Calculations on a Ni-for-Co substitution ($\mathrm{Ni_{Co}}$) in Co$_2$SrAs$_2$ (I4/mmm, tetragonal) (sublattice concentration 1/10) with MACE-MPA-0 (machine-learned potential) yield a substitution energy of -0.05 eV.
Calculations on P substituting for S (site 3 of 3) in Mo2S3Se (P21/m) (8.33% P) with LDA (remark: doubtful) yield a calculated maximum gap around the Fermi energy of 0.444 eV. Experimentally, Mo2S3Se (alloy, P63/mmc) has an optical gap of 1.79 eV (1 layer, photoluminescence).
With HSEsol, we obtain for the (11-20) surface plane of AlInO$_3$ (R3m, rhombohedral) (8.2 Å thin film) a CBM depth below vacuum of 4.64 eV.
With PBE, we obtain for the (11-20) surface plane of CdSiCTe (P3m1, trigonal) (5.8 Å thin film) (remark: doubtful: it includes the strain energy of another functional's geometry) a surface formation energy of 0.37 J m-2.
Calculations on PdSeO$_3$ (P2$_1$/m, monoclinic) with HSE06@PBE yield a calculated band-gap energy of 2.55 eV. In experiments on PdSeO3 (P21/m), the optical gap is 2.71 eV (nanostructure, 2 layers, UV-vis absorption).
Calculations on a Bi-for-Sn substitution ($\mathrm{Bi_{Sn}}$) in ordered Sn$_{0.25}$Si$_{0.75}$ (C2/m, monoclinic) (sublattice concentration 1/8) with r2SCAN (remark: doubtful: it includes the strain energy of another functional's geometry) yield a substitution energy of 0.87 eV.
With optB88-vdW, we obtain for a sheet of ScSbSeTe2 (R3m) (1 layer) (remark: doubtful) a CBM depth below vacuum of 4.93 eV.
With LDA, we obtain for a sheet of 1T-HfSe2 (P-3m1) (4 layers) a calculated minimum direct energy gap of 1.239 eV. When bulk HfSe2 (1T, P-3m1) is measured, the smallest direct gap is 2.02 eV (reflectivity).
Calculations on Cd$_5$MgSe$_5$Te (Cm, monoclinic) with HSE06@PBE yield a calculated maximum gap around the Fermi energy of 1.473 eV and a calculated ε(lowest unoccupied) − ε(highest occupied) of 1.473 eV.
With PBE+D3(BJ), we obtain for a neutral missing Te atom ($\mathrm{V_{Te}}$) (site 1 of 3) in ordered MoSSe$_{0.25}$Te$_{0.75}$ (P3m1, trigonal) (36 atoms per supercell, pure elements as reference) an E$_f$ of 2.08 eV.
With SevenNet-0 (machine-learned potential), we obtain for the (110) surface plane of NaKSe (F-43m, cubic) (5.2 Å thin film) a surface formation energy of 0.18 J m-2.
With PBEsol, we obtain for a 2D sheet of SnSeTe a N(E) within ~0.4 eV of E$_F$ of 0.370 states/eV per atom.
With MACE-MPA-0 (machine-learned potential), we obtain for BiSbTe$_3$ (Immm, orthorhombic) (remark: doubtful: it relaxed to a cell whose proportions differ from the given one's by over 8%) a lowest zone-center optical phonon frequency (negative if imaginary) of 12.95 cm^-1.
Calculations on a 2D sheet of Ta$_2$PdS$_3$Se$_3$ with LDA yield a N(E) within ~0.4 eV of E$_F$ of 0.156 states/eV per atom.
With PET-MAD-S 1.6 (machine-learned potential), we obtain for the (100) surface plane of TiWO$_4$ (Pmma, orthorhombic) (3.9 Å thin film) a surface formation energy of 0.93 J m-2.
Calculations on the (10-10) surface plane of LuF$_3$ (P-3m1, trigonal) (10.1 Å thin film) with HSE06@PBE yield a calculated minimum direct energy gap of 9.243 eV.
With PBEsol, we obtain for the (100) surface plane of ReNbSi$_4$ (C2/m, monoclinic) (11.9 Å thin film) a N(E) within ~0.2 eV of E$_F$ of 0.473 states/eV per atom.
Calculations on InAgKCsCl$_6$ (F-43m, cubic) with r2SCAN yield a m$_e$* of 0.30 mₑ.
Calculations on Ga16GeAs15 (I-43m) with rSCAN yield a calculated maximum gap around the Fermi energy of 0.823 eV and a calculated ε(lowest unoccupied) − ε(highest occupied) of 0.000 eV.
Calculations on an In-for-Si substitution ($\mathrm{In_{Si}}$) (next to 4 Ge) in ordered Si$_{0.5}$Ge$_{0.5}$ (P-6m2, hexagonal) (with 25% indium) with PBEsol (remark: doubtful) yield a total spin magnetic moment of the cell of 0.192 μB and a largest on-site spin moment of 0.037 μB.
Calculations on HfSiO$_4$ (Cmmm, orthorhombic) with PBE0@PBE yield a calculated maximum gap around the Fermi energy of 4.500 eV and a calculated ε(lowest unoccupied) − ε(highest occupied) of 4.500 eV. When HfSiO4 (amorphous) is measured, the band gap is 6.0 eV.
Calculations on the (100) surface plane of Li$_2$BaGeS$_4$ (I-42m, tetragonal) (10.0 Å thin film) with r2SCAN+D3(BJ) yield a CBM depth below vacuum of 3.65 eV.
Calculations on beta-MoGe2 (I4/mmm) with PBEsol yield a N(E) within ~0.2 eV of E$_F$ of 0.257 states/eV per atom and a mean Fermi velocity ⟨v$_F$⟩ of 3.884 10⁵ m/s.
With PBE, we obtain for the (110) surface plane of Heusler SnFeRu$_2$ (8.7 Å thin film) a WF of 4.54 eV.